DFT results

Cd2Sn3O8 in C2/m | SevenNet-0 (machine-learned potential) (remark: without LO-TO splitting) | highest optical phonon frequency at Γ 599 cm^-1
CoPt8 in I4/mmm | EAM (force field) (remark: without LO-TO splitting) | highest optical phonon frequency at Γ 194 cm^-1
In4GaP3As2 in R3m | MACE-MPA-0 (machine-learned potential) (remark: without LO-TO splitting) | highest optical phonon frequency at Γ 327 cm^-1
InCrO2 in R-3m, +1.5% equibiaxial strain in (11-20) | r2SCAN (remark: without LO-TO splitting) | highest optical phonon frequency at Γ 585 cm^-1
ordered RbMgP0.5Sb0.5 in P4mm | BLYP (remark: without LO-TO splitting) | highest optical phonon frequency at Γ 279 cm^-1
CaPtGe in Imm2, external pressure of 4.5 GPa | r2SCAN (remark: without LO-TO splitting) | highest optical phonon frequency at Γ 253 cm^-1
Y2ZnIn in Fm-3m | LDA (remark: without LO-TO splitting) | highest optical phonon frequency at Γ 162 cm^-1
dolomite (CaMgC2O6) | r2SCAN (remark: without LO-TO splitting) | highest optical phonon frequency at Γ 1454 cm^-1 [observed: highest zone-centre phonon 1441 cm⁻¹ (295 K, Raman)]
Sc2HfCu in P4/mmm | HSE06 (remark: without LO-TO splitting) | highest optical phonon frequency at Γ 181 cm^-1
CuNi4Zn5 in P4/mmm | PBEsol (remark: without LO-TO splitting) | highest optical phonon frequency at Γ 266 cm^-1
Ba2CrSbO6 in Fm-3m, -0.75% equibiaxial strain in (111) | PET-OMat-S (machine-learned potential) (remark: without LO-TO splitting) | highest optical phonon frequency at Γ 721 cm^-1
Ti4NiAg in Cmmm | EAM (force field) (remark: doubtful: it relaxed to a cell whose proportions differ from the given one's by over 8%; without LO-TO splitting) | highest optical phonon frequency at Γ 282 cm^-1